DFT results

Calculations on Co3InSnS2 (R-3m) (+2.25% shear strain between [11-20] and [0001]) with PBE yield a mean nearest-neighbour (NN) spacing of 2.311 Å, a smallest first-neighbour distance of sulfur of 2.159 Å and a first-shell S bond distance (max.) of 2.173 Å.

Calculations on orthorhombic Mn1 P2 V1 (No. 31) (ε_[100] = -1%, uniaxial) with PET-MAD-S 1.6 (machine-learned potential) yield a volume per atom of 12.1 Å³/atom.

With SevenNet-l3i5 (machine-learned potential), we obtain for orthorhombic Ca2 Ge1 Zn1 (No. 69) a bulk modulus B_0 of 39 GPa.

With vdW-DF-cx, we obtain for monoclinic ordered Ga₀.₅Al₀.₅Sb (No. 8) (remark: doubtful: it includes the strain energy of another functional's geometry) a formation energy of -0.10 eV atom⁻¹.

Calculations on Ti3GeO8 (P2) with LAK yield a volume per atom of 10.2 Å³/atom.

With PBE, we obtain for rhombohedral ordered In₀.₅Al₀.₅P (No. 160) (+2% (0001) biaxial strain) a strain perpendicular to the (0001) plane of -1.025 %.

With vdW-DF, we obtain for Cs₂AgSbBr₆ double perovskite a computed smallest direct gap of 1.986 eV.

Calculations on cubic Mn1 Pd2 Sb1 (No. 221) with PBE yield a formation energy of -0.25 eV atom⁻¹.

With PBE, we obtain for tetragonal Hf2 Mo1 N4 Zr1 (No. 99) a computed VBM–CBM gap of 0.00 eV.

With HSE06@PBE, we obtain for cubic Ba₂CaWO₆ (biaxially strained by +1.6% in the (001) plane, cell otherwise fixed) a computed smallest direct gap of 4.620 eV. Experiment gives unstrained Ba2CaWO6 (I4/m) a band gap of 3.6 eV (powder, diffuse reflectance).

With PBE, we obtain for tetragonal Ge4 Pb1 Si1 Ta2 (No. 111) (+2% (001) biaxial strain) a DOS near E_F (about ±0.2 eV) of 0.680 states/eV per atom, a strain energy of 2.663 meV per atom and a mean in-plane stress σ_∥ (positive = tensile) of 0.756 GPa.

Calculations on monoclinic ordered MoSe₀.₂₅S₁.₇₅ (No. 8) (+2.25% (001) biaxial strain) with GFN1-xTB (tight binding) (remark: doubtful: it relaxed to a cell whose proportions differ from the given one's by over 8%) yield a volume per atom of 18.2 Å³/atom.

Calculations on Cs4BiTaBr12 (P-3m1) with PET-MAD-S 1.6+D3(BJ) (machine-learned potential) yield a formation energy of -1.70 eV atom⁻¹.

With GLLB-SC, we obtain for trigonal ordered Sn₀.₁₂₅Si₀.₈₇₅C (No. 156) a reciprocal of the direction-averaged inverse hole effective mass of 0.668 m_e.

With PW91, we obtain for SiGe (R-3m) a volume per atom of 22.1 Å³/atom.

Calculations on NaSnP (P63mc) (+1% biaxial strain in the (10-10) plane) with RPBE yield a computed smallest direct gap of 0.795 eV.